formula; space group; case; method; result; experiment
Fe5B2Si; I4/mcm; -0.8% biaxial strain in the (001) plane; PBE; total magnetic moment per atom 1.1 μ_B/atom; unstrained Fe5B2Si (tetragonal Cr5B3 type, I4/mcm): saturation moment per atom 1.133 μB (ceramic, 5 K, SQUID magnetometry)
boron phosphide; -; two-dimensional structure; LDA; E_vac − E_VBM 5.4 eV; -